Computed values

MoCrSi2 (P21, no. 4); RPBE (remark: doubtful: it includes the strain energy of another functional's geometry); formation energy from the elements: -0.2 eV/atom
CdZn3S4 (Amm2); DFT-PBEsol; formation energy from the elements: -0.7 eV/atom
La2HfTiO7 (Imma, no. 74); PW91; formation energy from the elements: -3.5 eV/atom
CuZr2 (I4/mmm, no. 139); MACE-MPA-0 (machine-learned potential); formation energy from the elements: -0.1 eV/atom; vs experimental value: formation enthalpy = -33 kJ/mol (by calorimetry)